{"compound": "CdZn4SeTe4", "space_group": "R3m", "system": "(11-20) surface, 8.6 Å film", "method": "PBEsol+D3(BJ)", "EA [eV]": 3.77}
{"compound": "NbAlC", "space_group": "P4/nmm", "system": "(110) surface, 11.1 Å film", "method": "BLYP", "electron work function [eV]": 3.45}
{"compound": "Ge1 P1", "space_group": "No. 166", "system": "isolated sheet, 4 layers", "method": "HSE06+D3(BJ)", "IP [eV]": 5.19}
{"compound": "ordered Cs1.5Rb1.5Bi", "space_group": "No. 156", "method": "DFT-PBEsol", "lowest Γ-point phonon frequency excluding acoustic modes (imaginary reported as negative) [cm^-1]": 22.74}
{"compound": "CaIr2SiGe", "space_group": "I4mm", "system": "(100) surface, 8.2 Å film", "method": "v2-sregTM", "near-Fermi-level density of states (DOS, window half-width ≈ 0.2 eV) [states/eV per atom]": 0.398}
{"compound": "ordered PbS0.625Se0.375", "space_group": "No. 10", "system": "neutral sulfur-site vacancy (V_S) (site 3 of 4), 32-atom cell", "method": "DFT-HSE06", "calculated E_gap (HOMO-LUMO) [eV]": 0.000}
{"compound": "C3 Ga1 Hf4", "space_group": "No. 194", "system": "boron incorporated on the carbon sublattice (B_C) (site 2 of 2), 1 in 18", "method": "DFT-PBEsol", "substitution energy E_sub [eV]": 1.28}
{"compound": "Ir2 Zn1 Zr1", "space_group": "No. 225", "method": "DFT-r2SCAN", "near-Fermi-level density of states (DOS, window half-width ≈ 0.2 eV) [states/eV per atom]": 0.099}
{"compound": "O2 Si1", "space_group": "No. 12", "system": "silver incorporated on the silicon sublattice (Ag_Si) (site 2 of 3), 1 in 12", "method": "r²SCAN+D4", "remark": "doubtful: it includes the strain energy of another functional's geometry", "substitution energy E_sub [eV]": 12.78}
{"compound": "Mo1 Ta5", "space_group": "No. 123", "method": "EAM (force field)", "C44 [GPa]": 88.32, "νH": 0.339, "isotropic aggregate VP [km s⁻¹]": 4.332, "S-wave velocity of the polycrystalline material [km s⁻¹]": 2.140, "Debye characteristic temperature from elastic data [K]": 275.1}
{"compound": "B4 Hf5 Nb1", "space_group": "No. 83", "method": "PET-OMat-S (machine-learned potential)", "E_form [eV per atom]": -0.48}
{"compound": "Au4 Ca1 Pd1 Pt1", "space_group": "No. 119", "method": "MACE-MPA-0 (machine-learned potential)", "volume [Å3/atom]": 19.1}
{"compound": "Ca1 Mg1 S2(001) slab", "space_group": "No. 63", "system": "16.4 Å film", "method": "SG4", "IP [eV]": 4.96}
{"compound": "W2 Zr1", "space_group": "No. 194", "method": "DFT-r2SCAN", "volume [Å3/atom]": 18.5, "measured": "W2 Zr1 (Fd-3m): volume = 18.40 Å³/atom (diffraction)"}
{"compound": "TiPt5", "space_group": "Cmmm", "system": "(100) surface, 5.8 Å film", "method": "DFT-r2SCAN", "surface energy σ [J m-2]": 2.32}
{"compound": "Sc3FeSi3", "space_group": "C2/m", "system": "Ni substituting for Fe, 1 in 6", "method": "HISS", "near-Fermi-level density of states (DOS, window half-width ≈ 0.4 eV) [states/eV per atom]": 0.371}
{"compound": "Ac1 Cl4 Cs1", "space_group": "No. 227", "method": "PET-MAD-S 1.6 (machine-learned potential)", "volume [Å3/atom]": 34.5}
{"compound": "Hg5 Te7 Zn2", "space_group": "No. 22", "system": "indium incorporated on the mercury sublattice (In_Hg) (site 1 of 3), 1 in 10", "method": "DFT-PBEsol", "remark": "doubtful: it relaxed to a cell whose proportions differ from the given one's by over 8%", "substitution energy E_sub [eV]": 0.16}
{"compound": "Cd1 S3 Zn2", "space_group": "No. 8", "system": "silver incorporated on the cadmium sublattice (Ag_Cd) (site 2 of 2), 1 in 6", "method": "DFT-r2SCAN", "lattice parameter a [Å]": 14.58, "lattice parameter b [Å]": 3.874, "lattice constant c [Å]": 9.408, "mean distance between the dopant and its 4 nearest neighbours [Å]": 2.476, "ΔV/V (per-atom volumes) [%]": -0.676}
{"compound": "In2 Ti5", "space_group": "No. 12", "system": "cadmium incorporated on the indium sublattice (Cd_In), 1 in 8", "method": "GAM", "remark": "doubtful: it includes the strain energy of another functional's geometry", "substitution energy E_sub [eV]": 0.78}
{"compound": "Pt1 Se2 Ta1 Te2", "space_group": "No. 164", "system": "neutral selenium-on-platinum antisite defect (Se_Pt), 24-atom cell", "method": "rVV10", "near-Fermi-level density of states (DOS, window half-width ≈ 0.4 eV) [states/eV per atom]": 0.425}
{"compound": "N1 Sc1 Zn1 Zr2", "space_group": "No. 123", "system": "neutral oxygen in an interstitial position (O_i), 30-atom cell", "method": "DFT-HSE06", "near-Fermi-level density of states (DOS, window half-width ≈ 0.4 eV) [states/eV per atom]": 0.406}
{"compound": "As2 In5 P1 Sb2", "space_group": "No. 44", "method": "PET-OMat-S (machine-learned potential)", "remark": "without LO-TO splitting", "highest-frequency Γ mode without LO–TO splitting [cm^-1]": 288}
{"compound": "Bi2O2BrI", "space_group": "P4mm", "system": "sheet, 2 layers", "method": "DFT (LDA)", "calculated E_gap [eV]": 1.28, "measured": "bulk Bi2O2BrI (alloy, P4/nmm): band gap = 1.86 eV (optical absorption edge)"}
{"compound": "Al1 O4 W1", "space_group": "No. 12", "system": "phosphorus incorporated on the oxygen sublattice (P_O) (site 1 of 3), 4.17% P", "method": "DFT-HSE06", "remark": "doubtful", "calculated maximum bandgap in the neighbourhood of the Fermi energy [eV]": 1.553}
{"compound": "ScMnSi", "system": "(100) film, about 8 Å thick (on the ordered crystal's own axes), with Fe for the outermost Mn", "method": "DFT-HSE06", "calculated E_gap [eV]": 0.00}
{"compound": "Bi2 In1 Sr1", "space_group": "No. 123", "method": "MS-PBEl", "near-Fermi-level density of states (DOS, window half-width ≈ 0.4 eV) [states/eV per atom]": 0.477}
{"compound": "ZrNb2C3", "space_group": "Immm", "system": "(010) surface, 4.5 Å film", "method": "v2-sregTM", "calculated E_gap [eV]": 0.00}
{"compound": "Se5 Ta2", "space_group": "No. 59", "method": "HSE06+D3", "calculated E_gap [eV]": 1.49}
{"compound": "Sb2 Sc1 Y1", "space_group": "No. 166", "system": "hafnium incorporated on the yttrium sublattice (Hf_Y), 1 in 7", "method": "AM05", "near-Fermi-level density of states (DOS, window half-width ≈ 0.4 eV) [states/eV per atom]": 0.221}
{"compound": "Ba1 Ca1 Mn2 O5", "space_group": "No. 123", "system": "neutral manganese-site vacancy (V_Mn), 36-atom cell, from the pure elements", "method": "DFT-HSE06", "remark": "not the ground state; doubtful: it includes the strain energy of another functional's geometry", "E_f [eV]": 5.06}
{"compound": "K2Ni3S4", "space_group": "Fddd", "system": "(010) surface, 5.0 Å film", "method": "DFT-r2SCAN", "EA [eV]": 3.31}